1. hexagonal CNNb2 (P-6m2), neutral point defect C_N, 32-atom cell, μ_i = μ_i(pure element): PET-MAD-S 1.6 (machine-learned potential) formation energy E_f 1.55 eV
2. HfTiTe4 (P-3m1), neutral Te vacancy (site 1 of 4), 36-atom cell, from the pure elements: r²SCAN+D3(BJ) formation energy E_f 2.33 eV
3. Sc6ZnBi2 (P-62m), (10-10) surface, 20.2 Å film: LDA density of states within about 0.2 eV of the Fermi energy 1.665 states/eV per atom
4. α-C2Y, point defect Br_C, sublattice concentration 1/16: r²SCAN-L (remark: doubtful: it includes the strain energy of another functional's geometry) substitution energy E_sub 2.67 eV
5. tetragonal Mg2Pt9Zr (P4/mmm), point defect Pd_Pt (site 1 of 4), sublattice concentration 1/18: r2SCAN substitution energy E_sub 0.27 eV
6. orthorhombic Ag2AuPd5 (Cmmm): LDA density of states within about 0.4 eV of the Fermi energy 0.864 states/eV per atom, mixing enthalpy with respect to Cmmm Pd5Ag3 and Cmmm Pd5Au3 -2.534 meV per atom
7. OSbSe, point defect Te_Sb in a sheet, sublattice concentration 1/10: PBEsol substitution energy E_sub 1.62 eV
8. orthorhombic GeSi3W2(010) (Immm), 11.9 Å thick film: LDA WF 4.55 eV
9. TaZn2Al5 (C2/m), Hf substituting for Ta, 1 in 4: vdW-DF-cx (remark: doubtful: it includes the strain energy of another functional's geometry) substitution energy E_sub -0.58 eV
10. hexagonal AgZn2 (P6_3/mmc): r²SCAN-L (remark: doubtful) density of states within about 0.4 eV of the Fermi energy 0.213 states/eV per atom
11. monoclinic CoNb2Si2(010) (C2/m), 5.5 Å thick film: PBEsol WF 4.55 eV
12. tetragonal Mg4Se5Zn (I-4m2): PBEsol θ_D^el 245.5 K
13. hexagonal LuRhSn(10-10) (P-62m), 13.0 Å thick film: r²SCAN+SOC (remark: doubtful) density of states within about 0.2 eV of the Fermi energy 0.616 states/eV per atom
14. orthorhombic CoV5 (Cmmm): PET-OMat-S (machine-learned potential) (remark: without LO-TO splitting) ω_max(Γ) 306 cm⁻¹
15. BrIn4S5, freestanding sheet, long dopant–dopant distance: HSE06 (remark: doubtful) VBM depth below vacuum 4.64 eV
16. Ca2YGa6, (10-10) film, about 13 Å thick ({11-20} on the underlying hexagonal axes), with Cd for the outermost Ca: PBEsol WF 4.56 eV
17. AlGaP2Te4Se4 (P1): WC (remark: doubtful: it relaxed to a cell whose proportions differ from the given one's by over 8%) directionally averaged hole effective mass (harmonic mean) 0.307 mₑ, mixing enthalpy with respect to P1 AlPTe2Se2 and P1 GaPTe2Se2 -0.006 meV per atom
18. alpha-Ga2O3(11-20) (R-3c), 10.0 Å thick film: r2SCAN calculated VBM–CBM gap 2.20 eV [expt.: bulk Ga2O3 (α, corundum, R-3c): band gap = 5.1 eV]
19. Cu2GeTe3, (010) film, about 13 Å thick, with S for the outermost Te: PBEsol avg. NN distance r_NN 2.392 Å, vertical distance between the top and bottom atoms 9.639 Å, shortest interatomic distance between a substituted site and the remainder of the film 2.238 Å
20. beta-FeB (Pnma): PET-OMat-S (machine-learned potential) mean atomic volume 8.0 Å3/atom [expt.: volume = 8.23 Å³/atom (300 K, diffraction)]
21. monoclinic BiScSe3(010) (P2_1/m), 7.9 Å thick film: r2SCAN VBM depth below vacuum 5.79 eV
22. monoclinic Hf4N4O6TiZr (Cm): HSE06 (remark: doubtful: it includes the strain energy of another functional's geometry) mixing enthalpy with respect to Amm2 Hf2TiN2O3 and Amm2 Hf2ZrN2O3 3.990 meV per atom
23. tetragonal Cr4V5Zn(101) (P4/mmm), 11.4 Å thick film: HSE06 density of states within about 0.2 eV of the Fermi energy 0.611 states/eV per atom
24. cubic MgPdZnZr(110) (F-43m), 13.7 Å thick film: HISS density of states within about 0.2 eV of the Fermi energy 0.431 states/eV per atom
25. δ′-NTi2, point defect Cd_Ti, sublattice concentration 1/20: MS-B86bl (remark: doubtful: it includes the strain energy of another functional's geometry) substitution energy E_sub 3.55 eV
26. Sr3La4O9 (R3): WC calculated VBM–CBM gap 3.10 eV
27. monoclinic Li2O3Pt (C2/m): SevenNet-0+D3(BJ) (machine-learned potential) (remark: without LO-TO splitting) ω_max(Γ) 569 cm⁻¹
28. alpha-PbO2-type SnO2 (Pbcn), Y substituting for Sn, 1 in 8: MACE-MPA-0 (machine-learned potential) substitution energy E_sub -3.37 eV
29. orthorhombic AlCoNb(010) (Pnma), 5.8 Å thick film: HSEsol density of states within about 0.2 eV of the Fermi energy 0.436 states/eV per atom
30. monoclinic HgMg2Se3 (Cc): HSE06 electron effective mass m* 0.18 mₑ
31. tetragonal CoGaPtTi(100) (I-4m2), 9.6 Å thick film: HSE06 calculated VBM–CBM gap 0.00 eV
32. cubic Cs2F6RuTl (Fm-3m): HSE06 maximum spin magnetic moment on a single atom 0.879 μ_B